First-principles data

Within DFT-PBEsol, In2GaAlO6 in #146 is found to have a bulk elastic modulus of 194 GPa.
SnC7 in #215 was studied in PET-OMAD-S+D3(BJ) (machine-learned potential), where its bulk elastic modulus equals 285 GPa.
Hf3Nb2CN4 in #166 was studied in PET-OMAD-S (machine-learned potential), where its bulk elastic modulus equals 259 GPa.
Within r2SCAN+D3(BJ), chalcopyrite cadmium tin arsenide is found to have a bulk elastic modulus of 58 GPa.
Within SevenNet-0 (machine-learned potential), HfZr3S8 in I-42m is found to have a bulk elastic modulus of 115 GPa.
Sc3BTl in #221 was studied in DFT-PBEsol (remark: doubtful: differences from other cells or methods may come from unequal k-meshes, smearings or other settings), where its bulk elastic modulus equals 83 GPa.
Within EAM (force field), gold in #229 is found to have a bulk elastic modulus of 168 GPa. Experiment gives Au (fcc, Fm-3m) a bulk modulus of 167 GPa (298 K).
Within DFT-PBEsol, BaCaNb2O6 in #225 is found to have a bulk elastic modulus of 190 GPa.
Within PET-OMat-S+D3(BJ) (machine-learned potential), Ga4TeSe2S in #156 is found to have a bulk elastic modulus of 24 GPa.
Within DFT-PBEsol, B2 AgLi is found to have a bulk elastic modulus of 52 GPa.
Within PET-OMat-S (machine-learned potential), NbSi5C6 in #156 is found to have a bulk elastic modulus of 199 GPa.
Within PET-OMat-S+D3(BJ) (machine-learned potential), In4Te2SeS in #156 is found to have a bulk elastic modulus of 27 GPa.
Zr5Sn3 in #193 was studied in DFT (r2SCAN), where its bulk elastic modulus equals 111 GPa.
Within DFT-PBEsol, NaCl-type tin selenide is found to have a bulk elastic modulus of 57 GPa. As measured, SnSe (alpha-SnSe, GeS type, orthorhombic Pnma) has a bulk modulus of 31.1 GPa (synchrotron powder XRD in DAC).
Y2GaAlO6 in P-6m2 was studied in DFT-PBEsol, where its bulk elastic modulus equals 179 GPa.
Within MACE-MPA-0 (machine-learned potential), TaWCrC in #187 is found to have a bulk elastic modulus of 211 GPa.
Within PET-OMat-S (machine-learned potential), NiIn2 in Fm-3m is found to have a bulk elastic modulus of 74 GPa.
open-framework Si (Si24) in Cmcm was studied in GFN1-xTB (tight binding), where its bulk elastic modulus equals 72 GPa. In experiments on it, the bulk modulus is 91 GPa (powder, synchrotron X-ray diffraction in a diamond anvil cell).
Within PET-OMAD-S (machine-learned potential), Al6Sb5Bi in #115 is found to have a bulk elastic modulus of 49 GPa.
beta-InSe in P63/mmc was studied in SevenNet-0+D3(BJ) (machine-learned potential), where its bulk elastic modulus equals 33 GPa. Experimentally, InSe (R3m) has a bulk modulus of 34.6 GPa (the Reuss average, a lower bound, from the elastic constants).
MgHg3Sn2Se8 in #5 was studied in PET-OMAD-S+D3(BJ) (machine-learned potential), where its bulk elastic modulus equals 38 GPa.
Within DFT-PBE, Y4PN3 in Pm-3m is found to have a bulk elastic modulus of 125 GPa.
Within DFT-PBEsol, Zn4HfSiO8 in #82 is found to have a bulk elastic modulus of 123 GPa.
Within SevenNet-l3i5 (machine-learned potential), Cu6AlSi in #25 is found to have a bulk elastic modulus of 141 GPa.